MEAM (force field) predicts that MnFe6Co (P4/mmm) has a Hill-averaged shear modulus GH of 81.23 GPa, an isotropic Young's modulus in the Voigt–Reuss–Hill (VRH) scheme of 211.7 GPa, a C11 of 236.4 GPa, a C12 of 150.7 GPa, a C13 of 151.3 GPa and a C33 of 234.1 GPa.

PET-OMat-S (machine-learned potential) predicts that TiTaAl2 (P4/mmm) has a Hill-averaged shear modulus GH of 68.92 GPa, an isotropic Young's modulus in the Voigt–Reuss–Hill (VRH) scheme of 175.5 GPa, a C11 of 262.6 GPa, a C12 of 42.13 GPa, a C13 of 97.28 GPa and a C33 of 167.9 GPa.

Experimentally, SrF2 (Fm-3m) has a shear modulus of 34.5 GPa, a Young's modulus of 89.91 GPa (single crystal), a C11 of 123.5 GPa (fluorite, single crystal, 300 K, ultrasonic), a C12 of 44.6 GPa (at room temperature, on a single crystal) and a C44 of 31.28 GPa (fluorite, single crystal, 300 K, ultrasonic). RPBE predicts that fluorite-type strontium fluoride has a Hill-averaged shear modulus GH of 28.50 GPa, an isotropic Young's modulus in the Voigt–Reuss–Hill (VRH) scheme of 73.01 GPa, a C11 of 104.7 GPa, a C12 of 30.95 GPa and a C44 of 23.96 GPa.

PET-MAD-S 1.6 (machine-learned potential) gives In4GaBi5 (R3m) a Hill-averaged shear modulus GH of 17.73 GPa, an isotropic Young's modulus in the Voigt–Reuss–Hill (VRH) scheme of 45.60 GPa, a C11 of 63.32 GPa, a C12 of 23.67 GPa, a C13 of 19.52 GPa and a C33 of 67.18 GPa.

RPBE predicts that ordered Mg0.75Zn0.25O (Pm-3m) has a Hill-averaged shear modulus GH of 105.4 GPa, an isotropic Young's modulus in the Voigt–Reuss–Hill (VRH) scheme of 254.2 GPa and a total-energy difference E − E_Cmmm of -0.95 meV atom⁻¹.

r2SCAN predicts that PtTe2 (platinum ditelluride) (Pa-3) (remark: doubtful) has a Hill-averaged shear modulus GH of 33.24 GPa, an isotropic Young's modulus in the Voigt–Reuss–Hill (VRH) scheme of 89.61 GPa, a C11 of 141.6 GPa, a C12 of 76.57 GPa, a C44 of 33.73 GPa and a Poisson's ratio (Hill) of 0.348.

MACE-MPA-0 (machine-learned potential) gives Mo3Al5 (Pmmm) (remark: doubtful: it relaxed to a cell whose proportions differ from the given one's by over 8%) a Hill-averaged shear modulus GH of 48.28 GPa, an isotropic Young's modulus in the Voigt–Reuss–Hill (VRH) scheme of 131.7 GPa, a Poisson's ratio (Hill) of 0.364, a longitudinal sound velocity vl (polycrystalline) of 6.231 km/s, a shear sound speed (polycrystalline) of 2.881 km/s and an elastic Debye temperature θD of 391.0 K.

PBE predicts that zinc-blende SiGe (F-43m) has a Hill-averaged shear modulus GH of 57.01 GPa, an isotropic Young's modulus in the Voigt–Reuss–Hill (VRH) scheme of 136.1 GPa, a C11 of 131.8 GPa, a C12 of 45.16 GPa and a C44 of 68.51 GPa.

SevenNet-0 (machine-learned potential) gives MgHf2O5 (Cmcm) a Hill-averaged shear modulus GH of 59.15 GPa, an isotropic Young's modulus in the Voigt–Reuss–Hill (VRH) scheme of 155.7 GPa, a Poisson's ratio (Hill) of 0.316, a longitudinal sound velocity vl (polycrystalline) of 5.565 km/s, a shear sound speed (polycrystalline) of 2.888 km/s and an elastic Debye temperature θD of 404.2 K.

SevenNet-0 (machine-learned potential) predicts that Zr2VRu3Si3 (Amm2) has a Hill-averaged shear modulus GH of 46.06 GPa and an isotropic Young's modulus in the Voigt–Reuss–Hill (VRH) scheme of 127.6 GPa.

PBEsol predicts that Ba2ZrSnO6 (P4/mmm) has a Hill-averaged shear modulus GH of 96.18 GPa, an isotropic Young's modulus in the Voigt–Reuss–Hill (VRH) scheme of 240.1 GPa, a C11 of 286.8 GPa, a C12 of 107.4 GPa and a C13 of 85.20 GPa.

PET-MAD-S 1.6+D3(BJ) (machine-learned potential) predicts that ordered Sc0.5In0.5N (C2/m) has a Hill-averaged shear modulus GH of 124.4 GPa, an isotropic Young's modulus in the Voigt–Reuss–Hill (VRH) scheme of 310.1 GPa, a highest phonon frequency at q = 0 for the cell used in the calculation of 619.4 cm-1 and a configurational energy (Cm ordering taken as zero) of -1.974 meV atom⁻¹.

PET-MAD-S 1.6 (machine-learned potential) gives In2GaP3 (P3m1) a Hill-averaged shear modulus GH of 35.54 GPa, an isotropic Young's modulus in the Voigt–Reuss–Hill (VRH) scheme of 90.83 GPa, a C11 of 120.4 GPa, a C12 of 44.88 GPa, a C13 of 36.07 GPa and a C33 of 139.3 GPa.

PET-OMat-S (machine-learned potential) gives In2GaP2As (Cm) a Hill-averaged shear modulus GH of 32.10 GPa, an isotropic Young's modulus in the Voigt–Reuss–Hill (VRH) scheme of 81.19 GPa, a Poisson's ratio (Hill) of 0.265, a HV (empirical estimate) of 4.847 GPa, a longitudinal sound velocity vl (polycrystalline) of 4.608 km/s and a shear sound speed (polycrystalline) of 2.607 km/s.

In the lab, ZrO2 (Fm-3m) shows a Young's modulus of 200 GPa (cubic, ceramic, 293 K), a C11 of 410 GPa (cubic, single crystal), a C12 of 110 GPa (cubic, single crystal, Y2O3-stabilised, 4-20 wt% Y2O3) and a C44 of 60 GPa (cubic, single crystal, Y2O3-stabilised, 4-20 wt% Y2O3). In the lab, ZrO2 (phase not stated) shows a shear modulus of 95 GPa (ceramic, 298 K, dense, CaO-stabilised). PBE predicts that fluorite zirconium oxide has a Hill-averaged shear modulus GH of 102.8 GPa, an isotropic Young's modulus in the Voigt–Reuss–Hill (VRH) scheme of 269.4 GPa, a C11 of 519.9 GPa, a C12 of 93.88 GPa and a C44 of 60.17 GPa.

PET-OMat-S (machine-learned potential) predicts that ordered PdVGe0.5Si1.5 (Pm) has a Hill-averaged shear modulus GH of 68.72 GPa, an isotropic Young's modulus in the Voigt–Reuss–Hill (VRH) scheme of 177.5 GPa, a Poisson's ratio (Hill) of 0.291, a longitudinal sound velocity vl (polycrystalline) of 5.963 km/s, a shear sound speed (polycrystalline) of 3.236 km/s and an elastic Debye temperature θD of 436.7 K.